First-principles data

Formula, Symmetry, Case, Method, Remark, Result, observed
La3N2, "P-3m1, no. 164", -, r²SCAN+rVV10, -, number of interstitial electrons per formula unit 0.16, -
Sc2TiP3, C2/m, -, r2SCAN meta-GGA, -, C44 93.4 GPa; C55 92.8 GPa; C66 76.3 GPa; C15 -23.8 GPa; C25 23.9 GPa; C35 -0.1 GPa, -
ZrNbSe4, "P2/m, no. 10", -, r²SCAN+rVV10, -, E_form -1.23 eV per atom, -
ScPd5Si, P4/mmm, -, r2SCAN meta-GGA, -, mean net atomic charge of Sc from Bader analysis 1.67 e; mean net atomic charge of Pd from Bader analysis -0.53 e; mean net atomic charge of Si from Bader analysis 0.97 e, -
Ba3Ag3Zn, C2/m, -, r2SCAN meta-GGA, -, barium 5d density of states at the Fermi energy per eV per barium atom 0.91; silver 4d density of states at the Fermi energy per eV per silver atom 0.027; zinc 3d density of states at the Fermi energy per eV per zinc atom 0.004, -
C13H11CdCl2NO5, P21, -, r²SCAN+rVV10, -, distance between the nearest hydrogen and oxygen atoms 0.98 Å; distance between the nearest nitrogen and hydrogen atoms 1.03 Å; distance between the nearest hydrogen and carbon atoms 1.08 Å; distance between the nearest carbon and oxygen atoms 1.22 Å; nearest-neighbour C–C distance 1.37 Å; distance between the nearest hydrogen and chlorine atoms 2.24 Å, -
Fe2Te3Se, "Pm, no. 6", -, r2SCAN meta-GGA, -, modulus of rigidity 30.7 GPa; E 76.1 GPa; Poisson ratio (ν) 0.24; crystal density 6.67 g/cm^3; K 46.7 GPa; universal anisotropy index A^U 0.34, -
Sr4PtAu3, "Pmm2, no. 25", -, r2SCAN meta-GGA, -, σ_abs/V for a small spherical nanoparticle in water at λ = 400–700 nm 24 μm²/μm³; σ_abs/V for a small spherical nanoparticle in water at λ = 700–1350 nm 12 μm²/μm³, -
ScHf5Ru4, "P4/mmm, no. 123", -, r2SCAN meta-GGA, -, magnetic moment per atom 0.00 μ_B/atom, -
YBr3, "R-3, no. 148", -, r²SCAN + SOC, -, valence-band spin splitting Δv 0.00 meV; VB spin-splitting coefficient α 0.00 eV Å; conduction-band spin splitting 0.00 meV; spin-splitting parameter α of the conduction band 0.00 eV Å, -
CaScTiIr2, "I-4m2, no. 119", 193Ir Mössbauer spectroscopy, r2SCAN meta-GGA, -, Ir isomer shift δ (vs. Ir metal) 2.80 mm/s, -
BiAlO3, R-3c, -, r2SCAN meta-GGA, -, Al quadrupolar coupling constant CQ (absolute value) 0.950 MHz; frequency of the uppermost Al NQR line 0.285 MHz; Vzz(O) 1.05 ×10²¹ V/m²; electric field gradient asymmetry η at the oxygen nucleus 0.16; O quadrupolar coupling constant CQ (absolute value) 0.651 MHz; frequency of the uppermost O NQR line 0.194 MHz, -
K3Bi2CrSe6, "C2/m, no. 12", -, r²SCAN+rVV10, -, distance between the nearest chromium and selenium atoms 2.62 Å; distance between the nearest bismuth and selenium atoms 2.94 Å; distance between the nearest potassium and selenium atoms 3.19 Å, -
InGaCr2O6, "R3, no. 146", -, r²SCAN+U, -, In 5s orbital occupancy per atom 0.5; occupied In 5s band centre relative to the VBM -5.65 eV; In 5p orbital occupancy per atom 0.7; occupied In 5p band centre relative to the VBM -4.23 eV; Ga 4s orbital occupancy per atom 0.5; occupied Ga 4s band centre relative to the VBM -6.26 eV, -
Ba2PdPt2, "Immm, no. 71", -, r2SCAN meta-GGA, -, Pd quadrupolar coupling constant CQ (absolute value) 156 MHz; frequency of the uppermost Pd NQR line 41.8 MHz, -
LaAlO3, "I4/mcm, no. 140", -, r2SCAN meta-GGA, -, Vzz(La) -4.43 ×10²¹ V/m²; electric field gradient asymmetry η at the lanthanum nucleus 0.00; La quadrupolar coupling constant CQ (absolute value) 22.1 MHz; frequency of the uppermost La NQR line 4.73 MHz; Vzz(Al) 0.00 ×10²¹ V/m², "LaAlO3 (R-3c): quadrupole coupling 7.1 MHz (for La, give or take 0.4, for ¹³⁹La, by nuclear magnetic resonance, on a powder)"
La2Ga3Al3, P-6m2, -, r2SCAN meta-GGA, -, calculated energy gap 0.00 eV, -
Pd8Zn2Al, "C2/m, no. 12", -, r2SCAN meta-GGA, -, interband ε2 at 0.5 eV 62; interband ε2 at 0.75 eV 47; interband ε2 at 1 eV 43; interband ε2 at 1.25 eV 34; interband ε2 at 1.5 eV 27; interband ε2 at 2 eV 20, -
Eu3BiHf4O14, "R-3m, no. 166", -, r2SCAN meta-GGA, -, magnitude of the Eu spin magnetic moment with spin-orbit coupling 5.96 μB; total ms (with SOC) 17.93 μB per formula unit, -
Hf3SnC2, P63/mmc, -, r2SCAN meta-GGA, -, resistivity–mean free path product along the worst axis 19.9 ×10⁻¹⁶ Ω m², -
Sc2FeAl4Ge2, "I4/mmm, no. 139", -, r2SCAN meta-GGA, -, modulus of rigidity 61.9 GPa; E 154 GPa; Poisson ratio (ν) 0.24; crystal density 4.33 g/cm^3; K 99.0 GPa; universal anisotropy index A^U 0.05, -
GeB2S4, "Cccm, no. 66", -, r2SCAN meta-GGA, -, Ge 4s orbital occupancy per atom 2.0; occupied Ge 4s band centre relative to the VBM -6.73 eV; Ge 4p orbital occupancy per atom 1.7; B 2p orbital occupancy per atom 2.3; S 3p orbital occupancy per atom 4.3; occupied S 3p band centre relative to the VBM -3.29 eV, -
HoYAg2Te4, "Cmm2, no. 35", -, r²SCAN+rVV10, 4f levels left out, calculated minimum direct energy gap 1.09 eV; calculated fundamental gap including spin–orbit effects 1.01 eV; calculated smallest direct gap including spin–orbit coupling (SOC) 1.04 eV, -
K2ZnSi, "Cmcm, no. 63", -, r2SCAN meta-GGA, -, band gap pressure coefficient -49.4 meV/GPa; calculated change in band gap per unit volumetric strain 0.94 eV; calculated change in the smallest direct energy gap per unit volumetric strain 1.17 eV; K 19.1 GPa, -